Simulation summary

HSEsol gives Cu3MnZnZr (space group R3m) a mean density of states in a window of roughly ±0.4 eV centred on E_F of 0.304 states/eV per atom, a DOS spin polarization near E_F of -57.30 % and a max. atomic spin moment m_s of 4.378 μ_B.
r2SCAN gives GaHf2N (space group R-3m) a mean density of states in a window of roughly ±0.4 eV centred on E_F of 0.330 states/eV per atom.
r2SCAN+SOC gives TiAl2 (space group Cmmm) a mean density of states in a window of roughly ±0.4 eV centred on E_F of 0.447 states/eV per atom.
LDA predicts that Rh on the Sc site (Rh_Sc) in rock-salt ScSe (space group Fm-3m) (1 out of 16) has a mean density of states in a window of roughly ±0.4 eV centred on E_F of 0.608 states/eV per atom.
PBEsol gives a neutral La-on-Ca antisite (next to 12 Ca) in Ca3La2 (space group R-3m) (35-atom cell) a mean density of states in a window of roughly ±0.4 eV centred on E_F of 1.451 states/eV per atom.
PBEsol gives neutral antisite Sn on the Pd sublattice (Sn_Pd) in Au2PdSn2 (space group C2/c) (30-atom host supercell) a mean density of states in a window of roughly ±0.4 eV centred on E_F of 0.356 states/eV per atom.
optB88-vdW predicts that full-Heusler AlCo2Fe has a mean density of states in a window of roughly ±0.4 eV centred on E_F of 0.504 states/eV per atom, a DOS spin polarization near E_F of -16.68 % and a max. atomic spin moment m_s of 2.690 μ_B. Experiment gives CoFe0.5Al0.5 (Pm-3m) an ordered moment of 2.68 μB (film, 10 nm, for Fe, 300 K, XMCD sum rules).
AM05 predicts that AuSbTl (space group Pna21) has a mean density of states in a window of roughly ±0.4 eV centred on E_F of 0.303 states/eV per atom.